crystal, space group, case, measured, theory, remark, vacuum work function [eV]
(1 0 0)-oriented WAs2 surface, "C2/m, #12", d_slab = 4.0 Å, -, WC, -, 4.59
Ti, P6/mmm, "(0001) surface, 15.8 Å film", Ti (P63/mmc): work function = 4.6 eV ((0001) face), DFT-PBE, -, 3.68
(0 1 0)-oriented ordered Ta0.5Nb0.5 surface, "Cmmm, #65", d_slab = 9.3 Å, -, optB88-vdW, -, 5.05
(1 0 0)-oriented Al2CuPt surface, "P2_1, #4", d_slab = 9.5 Å, -, DFT-PBEsol, -, 4.64
Sn2Ge2H, -, sheet, -, DFT (LDA), -, 4.44
(1 0 0)-oriented NiTiGe2 surface, "Pmn2_1, #31", d_slab = 5.8 Å, -, DFT-PBEsol, -, 4.52
(1 1 0)-oriented alpha-WB surface, -, d_slab = 6.6 Å, -, rev-vdW-DF2, -, 4.97
Ru2PAs, Pmc21, "(010) surface, 12.9 Å film", -, DFT-PBEsol, -, 3.99
Sr4As2O, -, "(100)-cut slab, about 7 Å thick, orientation given in the ordered crystal's axes, with calcium in place of the outermost strontium", -, PBE+D3, -, 3.06
CoPt, Pmma, "(001) surface, 18.2 Å film", -, AM05, -, 5.27
hcp Cu, P63/mmc, "(0001) surface, 12.6 Å film", Cu (Fm-3m): work function = 4.5 eV (photoelectric), DFT-PBE, -, 4.75
(1 0 1)-oriented Cu2SrAs2 surface, "I4/mmm, #139", d_slab = 3.9 Å, -, DFT (r2SCAN), doubtful: the smearing may have much effect on the result, 4.85
(0 0 1)-oriented FeSi-type RhGe surface, -, d_slab = 4.9 Å, -, DFT-PBE, -, 4.47
(0 1 0)-oriented ZrWSi2 surface, "Pmc2_1, #26", d_slab = 5.0 Å, -, DFT (r2SCAN), -, 3.95
YCl, R-3m, "sheet, 2 layers", -, r2SCAN+rVV10, -, 4.67
(1 1 0)-oriented CdTi2 surface, "I4/mmm, #139", d_slab = 4.1 Å, -, DFT-PBE, -, 3.58